Q: What does MACE-MPA-0 (machine-learned potential) give for Al₅P₂As₃ (I-4m2) (uniaxially strained by +1% along [100])?
A: The volume is 22 Å3/atom.

Q: What does PET-OMat-S (machine-learned potential) give for GeVN₂ (R-3m)?
A: The volume is 10 Å3/atom.

Q: What does MACE-MPA-0 (machine-learned potential) give for W2MoSi6 (C2/m) (-1% biaxial strain in the (010) plane)?
A: The volume is 13 Å3/atom.

Task: estimate the PBE+D3(BJ) result for InBNSb (P-6m2).
Answer: volume 19 Å3/atom

Task: estimate the EAM (force field) result for Au (Im-3m).
Answer: volume 17 Å3/atom
When Au (Fm-3m) is measured, the volume is 16.88 Å³/atom (293 K, diffraction).

Task: estimate the DFT (LDA) result for MgZnSe₂ (R-3m).
Answer: volume 19 Å3/atom

Q: What does MACE-MPA-0+D3(BJ) (machine-learned potential) give for Cu₂GaAlO₄ (P2/m) (pressure: 2.5 GPa)?
A: The volume is 10 Å3/atom.

Task: estimate the DFT-PBEsol result for LiCaP (P-62m) (biaxially strained by -1% in the (0001) plane).
Answer: volume 19 Å3/atom

Q: What does CHGNet 0.3.0 (machine-learned potential) give for GaP (R-3m)?
A: The volume is 21 Å3/atom.
When GaP (F-43m) is measured, the volume is 20.24 Å³/atom (diffraction).

Task: estimate the Vashishta (force field) result for 19H-SiC (biaxially strained by +2% in the (10-10) plane).
Answer: volume 11 Å3/atom
In the lab, unstrained SiC (P3m1) shows a volume of 10.34 Å³/atom (diffraction).

Q: What does PET-OMat-S (machine-learned potential) give for WHf₂SiO₈ (P3m1) (pressure: 8 GPa)?
A: The volume is 24 Å3/atom.

Task: estimate the DFT (r2SCAN) result for 8H-ZnS (P6₃mc).
Answer: volume 20 Å3/atom
Experiment gives it a volume of 19.71 Å³/atom (8-layer polytype, diffraction).

Q: What does PBE+D3(BJ) give for InB₃N₄ (Imm2)?
A: The volume is 11 Å3/atom.

Q: What does DFT (r2SCAN) give for Hg₃Cd₃STe₅ (Pmmm) (pressure: 1.5 GPa)?
A: The volume is 26 Å3/atom.

Task: estimate the DFT (LDA) result for GaAl₂N₃ (P3m1) (P3m1 chemical order, 17% hetero-pairs).
Answer: volume 11 Å3/atom

Q: What does MACE-MPA-0 (machine-learned potential) give for SrRuO3 (P4/mmm)?
A: The volume is 13 Å3/atom.
In experiments on SrRuO3 (Pnma), the volume is 12.08 Å³/atom (diffraction).

Task: estimate the DFT-PBEsol result for BiSbTe₃ (Immm).
Answer: volume 32 Å3/atom

Q: What does DFT (r2SCAN) give for In₂GaP₂As (P3m1)?
A: The volume is 25 Å3/atom.

Task: estimate the PET-OMat-S (machine-learned potential) result for fluorite CeO₂ (uniaxially strained by +2% along [110]).
Answer: volume 14 Å3/atom
Experimentally, unstrained CeO2 (Fm-3m) has a volume of 13.18 Å³/atom (298 K, diffraction).

Task: estimate the SCAN result for chalcopyrite CdGeAs₂ (biaxially strained by +1.5% in the (001) plane).
Answer: volume 25 Å3/atom

Task: estimate the MACE-MPA-0 (machine-learned potential) result for NbZrO4 (P-4m2).
Answer: volume 11 Å3/atom

Task: estimate the DFT-PBE result for K₂OsI₅Br (I4mm).
Answer: volume 40 Å3/atom

Q: What does DFT-PBEsol give for LaTiNS₂ (I2₁2₁2₁)?
A: The volume is 17 Å3/atom.

Task: estimate the DFT-PBE result for LiCuTi₄S₈ (F-43m) (uniaxially strained by -2% along [111]).
Answer: volume 18 Å3/atom

Task: estimate the DFT-PBE result for CaZnPI (R3m) (remark: doubtful).
Answer: volume 28 Å3/atom

Task: estimate the MACE-MPA-0 (machine-learned potential) result for rock-salt CrN (Fm-3m) (remark: not the ground state).
Answer: volume 9 Å3/atom
Measurements on CrN (Fm-3m) find a volume of 8.92 Å³/atom (diffraction).

Task: estimate the DFT-PBE result for IrPtGe₂ (Pmc2₁) (biaxially strained by -3.6% in the (010) plane).
Answer: volume 16 Å3/atom

Task: estimate the PBE+U result for Gd₆Ti₂B₅ (R-3m).
Answer: volume 22 Å3/atom

Task: estimate the PET-OMAD-S (machine-learned potential) result for TiNbGe4 (F222) (at 5 GPa).
Answer: volume 15 Å3/atom

Q: What does MACE-MPA-0 (machine-learned potential) give for Pb₃HfZr₂O₉ (Cmmm)?
A: The volume is 15 Å3/atom.

Task: estimate the r2SCAN+rVV10 result for 1T-HfSe2 (P-3m1).
Answer: volume 25 Å3/atom

Task: estimate the DFT-PBE result for TaNb4N5 (R-3m) (at 6 GPa).
Answer: volume 11 Å3/atom